Computed values

Task: estimate the HSE12 result for a 2D slab of HfZr₂TiS₈.
Answer: computed maximum gap around the Fermi energy 1.973 eV and computed electronic gap between occupied and empty levels 1.973 eV

Q: What does PBEsol give for a (010) slab of monoclinic VNiGe (P2₁/m) (film thickness 4.0 Å)?
A: The WF is 4.67 eV.

Q: What does LDA give for Co substituting for Cu in Cu2GaAl3 (P-4m2) (1 in 8)?
A: The DOS near EF (about ±0.4 eV) is 0.341 states/eV per atom.

Q: What does HSE06 give for the In_Cd defect in chalcopyrite CdSnAs₂ (25% In substitution)?
A: The computed electronic gap between occupied and empty levels is 0.000 eV.

Task: estimate the r2SCAN+D4 result for a (11-20) slab of hexagonal SrHOI (P6₃mc) (film thickness 10.5 Å).
Answer: valence band maximum below the vacuum level 5.94 eV

Q: What does vdW-DF give for Au substituting for Cu in CuAl7 (P4/mmm) (1 in 4) (remark: doubtful: it includes the strain energy of another functional's geometry)?
A: The substitution energy is -0.22 eV.

Q: What does r²SCAN give for a (001) slab of cubic AgS₂ (Pa-3) (film thickness 9.2 Å)?
A: The DOS near EF (about ±0.2 eV) is 0.570 states/eV per atom.

Task: estimate the r2SCAN+rVV10 result for a (100) slab of monoclinic CoPdNi (C2/m) (film thickness 10.6 Å) (remark: doubtful: it includes the strain energy of another functional's geometry).
Answer: specific surface energy 2.25 J m⁻²

Q: What does PBEsol give for the (110) surface of CaSnO3 (Cmcm) (9.0 Å film)?
A: The computed VBM–CBM gap is 1.62 eV.
Measurements on bulk CaSnO3 (Pnma) find an optical gap of 4.44 eV (at an unstated temperature).

Task: estimate the PET-MAD-S 1.6 (machine-learned potential) result for a (110) slab of cubic MgScRhPt (F-43m) (film thickness 6.7 Å).
Answer: specific surface energy 1.59 J m⁻²

Q: What does mBEEF give for a slab cut parallel to the (001) plane of VFe₂Pt₂ (film thickness ca. 8 Å, Miller indices {110} in the underlying tetragonal lattice, Ir substitution at the outermost Pt positions) (remark: doubtful)?
A: The magnetization M is 1.02 μB/atom.

Task: estimate the r2SCAN+SOC result for Sr2YRh4Sb3 (P-4m2) (remark: doubtful: the average over energy may be far from the value at the Fermi level itself, and can even change the other way).
Answer: DOS near EF (about ±0.4 eV) 0.617 states/eV per atom

Task: estimate the HSE12+SOC result for the (010) surface of SrInClBr2 (P21/m) (7.1 Å film).
Answer: computed smallest valence-to-conduction band gap at the same k-point 4.421 eV

Task: estimate the PET-MAD-S 1.6 (machine-learned potential) result for trigonal In₂CuAu₃Sn₃ (P3m1).
Answer: formation enthalpy -0.13 eV per atom

Task: estimate the r²SCAN result for a (11-20) slab of trigonal BaSn₂Te₃ (P-3m1) (film thickness 9.2 Å).
Answer: computed smallest valence-to-conduction band gap at the same k-point 1.482 eV

Q: What does LDA give for monoclinic CoI₃ (C2/m) (remark: doubtful)?
A: The hole conductivity effective mass (directional harmonic mean) is 4.812 m₀.

Task: estimate the TM result for Nb substituting for Pd in delafossite PdCoO2 (R-3m) (1 in 7) (remark: doubtful: it includes the strain energy of another functional's geometry).
Answer: substitution energy -1.55 eV

Q: What does PBEsol give for tetragonal SrPdZnGe₂ (I-4m2)?
A: The formation enthalpy is -0.59 eV per atom.

Q: What does HSE06 give for trigonal W₅AlN₆ (P3m1)?
A: The DOS near EF (about ±0.4 eV) is 0.454 states/eV per atom.

Task: estimate the PET-OMat-S+D3(BJ) (machine-learned potential) result for tetragonal GaAl₄N₅ (I-4).
Answer: average volume per atom 10.6 A^3/atom

Q: What does HSE06 give for the (001) surface of CsHg2GaTe4 (I222) (18.9 Å film)?
A: The computed VBM–CBM gap is 2.16 eV.

Task: estimate the r²SCAN result for a (10-11) slab of rhombohedral Mn₃Ge₂ (R-3m) (film thickness 8.4 Å) (remark: doubtful).
Answer: specific surface energy 1.19 J m⁻²

Task: estimate the PBEsol result for tetragonal Rh₂Pd (I4/mmm).
Answer: lowest zone-center optical phonon frequency (negative if imaginary) 140.1 cm-1

Q: What does PBEsol give for monoclinic Hg₂Zn₂S₃Te (Pm)?
A: The computed electronic gap between occupied and empty levels is 0.000 eV.